DFT (r2SCAN) gives PbBeGeO4 in I-4, tetragonal (remark: without LO-TO splitting) a highest-frequency Γ mode without LO–TO splitting of 832 cm⁻¹.

DFT (r2SCAN) gives SbAsF6 in Pm (remark: without LO-TO splitting) a highest-frequency Γ mode without LO–TO splitting of 663 cm⁻¹.

DFT (r2SCAN) gives Cs4Na3Ac7O14 in P3m1 (remark: without LO-TO splitting) a highest-frequency Γ mode without LO–TO splitting of 485 cm⁻¹.

DFT (r2SCAN) gives beta-Li2SO4 in P21/c, monoclinic (remark: without LO-TO splitting) a highest-frequency Γ mode without LO–TO splitting of 1203 cm⁻¹. In the lab, it shows a highest zone-centre phonon of 1194 cm⁻¹ (Raman).

DFT (r2SCAN) predicts that BaB2O4 in C2/c (remark: without LO-TO splitting) has a highest-frequency Γ mode without LO–TO splitting of 1464 cm⁻¹.

DFT (r2SCAN) predicts that La2Hf3O9 in Pmc21, orthorhombic (remark: without LO-TO splitting) has a highest-frequency Γ mode without LO–TO splitting of 828 cm⁻¹.

DFT (r2SCAN) predicts that CaAl2Si2-type BaCd2As2 in P-3m1, trigonal (remark: without LO-TO splitting) has a highest-frequency Γ mode without LO–TO splitting of 163 cm⁻¹.

r2SCAN+D4 gives BiThO3(IO3) in Pca21, orthorhombic (remark: without LO-TO splitting) a highest-frequency Γ mode without LO–TO splitting of 780 cm⁻¹.

r2SCAN+rVV10 predicts that matlockite (PbClF) in P4/nmm, tetragonal (remark: without LO-TO splitting) has a highest-frequency Γ mode without LO–TO splitting of 299 cm⁻¹.

DFT (r2SCAN) gives LiTaO2 in P63/mmc, hexagonal (remark: without LO-TO splitting) a highest-frequency Γ mode without LO–TO splitting of 694 cm⁻¹.

r2SCAN+rVV10 gives AgTaOCl4 in C2 (remark: without LO-TO splitting) a highest-frequency Γ mode without LO–TO splitting of 498 cm⁻¹.

DFT (r2SCAN) gives Ca2Nb2O7 in Pna21, orthorhombic (remark: without LO-TO splitting) a highest-frequency Γ mode without LO–TO splitting of 891 cm⁻¹.

r2SCAN+rVV10 gives Ba2LaN2Cl in Pc, monoclinic (remark: without LO-TO splitting) a highest-frequency Γ mode without LO–TO splitting of 471 cm⁻¹.

DFT (r2SCAN) gives SrCa2(O2)3 in I4/mmm, tetragonal (remark: without LO-TO splitting) a highest-frequency Γ mode without LO–TO splitting of 946 cm⁻¹.

r2SCAN+rVV10 gives K4HgSb2 in R-3m, rhombohedral (remark: without LO-TO splitting) a highest-frequency Γ mode without LO–TO splitting of 192 cm⁻¹.

r2SCAN+rVV10 gives Sr2IrNbO6 in I4/m, tetragonal (remark: without LO-TO splitting) a highest-frequency Γ mode without LO–TO splitting of 825 cm⁻¹.